Calculated properties

Q: What does HSE06@PBE give for cubic lanthanum oxide (biaxially strained by +1.6% in the (111) plane)?
A: The calculated min. direct gap is 5.269 eV.
Experiment gives La2O3 (C-form, Ia-3) an optical gap of 5.6 eV (film, onset of strong absorption, UV absorption edge).

Task: estimate the PBE+U result for Li₅Cr₄CoO₁₀ (R3̄m, no. 166).
Answer: atomic volume 9 Å^3/atom

Q: What does PET-OMAD-S (machine-learned potential) give for InBN2 (P-6m2)?
A: The atomic volume is 11 Å^3/atom.

Q: What does DFT-PBE give for Cs3BiSbBr9 (P3m1) (+2.4% uniaxial strain along [1-100])?
A: The average transverse strain is -0.628 %.

Q: What does rev-vdW-DF2 give for a sheet of Mg2Br3Cl?
A: The hole eff. mass (directional harmonic avg.) is 0.764 m_e.

Q: What does DFT-PBE give for Y₂SSe₂ (P6̄m2, no. 187) (cell parameters taken from La₂SSe₂)?
A: The average electron effective mass is 0.98 m_e.

Task: estimate the DFT-PBEsol result for Cd2SSe (R3m) (-2% biaxial strain in the (0001) plane).
Answer: calculated min. direct gap 0.545 eV

Task: estimate the GLLB-SC result for W2SSeTe2 (P3m1) (+1.5% biaxial strain in the (0001) plane).
Answer: hole eff. mass (directional harmonic avg.) 0.771 m_e

Task: estimate the DFT (LDA) result for CoPd₂NiGe₄ (Pm, no. 6) (at 6 gigapascals).
Answer: atomic volume 14 Å^3/atom

Q: What does DFT-PBE give for Nd₂NiO₄ (I4/mmm, no. 139) (at 3 gigapascals) (remark: not the ground state)?
A: The calculated bandgap energy is 0.0 eV.

Task: estimate the DFT-PBEsol result for Fe₃Pt₂Ni₃ (Pmmm, no. 47) (shear strain of +1.5% between the [100] and [010] directions).
Answer: DOS near EF (about ±0.2 eV) 0.671 states/eV per atom, spin polarisation near the Fermi level -47.01 % and max. atomic spin moment ms 3.030 μ_B

Task: estimate the DFT-PBE result for Mg₅ZnO₆ (R3, no. 146).
Answer: calculated bandgap energy 2.8 eV

Task: estimate the Stillinger-Weber (force field) result for Cd₃Zn₂S₅ (R3m, no. 160) (uniaxially strained by +1% along [112̄0]).
Answer: atomic volume 23 Å^3/atom

Q: What does DFT (LDA) give for HfTi₂NbSi₈ (Amm2, no. 38) (biaxially strained by +1.5% in the (001) plane)?
A: The DOS near EF (about ±0.4 eV) is 0.351 states/eV per atom.

Q: What does PET-OMAD-S (machine-learned potential) give for SiGe (P3m1, no. 156)?
A: The atomic volume is 21 Å^3/atom.

Task: estimate the SCAN result for GeSi₄ (R3m, no. 160).
Answer: calculated bandgap energy 0.8 eV
As measured, Si0.8Ge0.2 (alloy, amorphous) has an optical gap of 1.62 eV (film, hydrogenated (a-Si1-xGex:H), glow discharge).

Task: estimate the DFT-PBEsol result for LuYO₃ (P3m1, no. 156) (biaxially strained by +1% in the (0001) plane) (remark: doubtful).
Answer: d_max from Lu to its first coordination shell 2.180 Å

Q: What does DFT (LDA) give for CrNbS₂Se₂ (P2/m, no. 10)?
A: The magnetic moment per atom is 0.4 μB per atom.

Q: What does PET-OMAD-S (machine-learned potential) give for Pb4CCl4 (I4/mmm) (remark: without LO-TO splitting)?
A: The maximum zone-center phonon frequency (no LO-TO splitting) is 340 cm-1.

Q: What does DFT-PBE give for LiNbWO₆ (R3, no. 146)?
A: The calculated bandgap energy is 2.8 eV.

Task: estimate the WC result for rock-salt KBr (Fm-3m).
Answer: atomic volume 36 Å^3/atom
Experiment gives it a volume of 35.69 Å³/atom (diffraction).

Task: estimate the SCAN result for NaFeO2 (C2/m) (-1% biaxial strain in the (100) plane).
Answer: calculated bandgap energy 0.9 eV

Q: What does DFT (r2SCAN) give for K2PdC2 (P-3m1) (on the lattice of Rb2PdC2)?
A: The elastic stiffness constant C33 is 230.7 GPa, the elastic stiffness constant C44 is 3.92 GPa and the Poisson's ratio (Voigt–Reuss–Hill average) is 0.283.

Task: estimate the DFT (r2SCAN) result for Sr2SbTaO6 (I4/m).
Answer: calculated bandgap energy 2.1 eV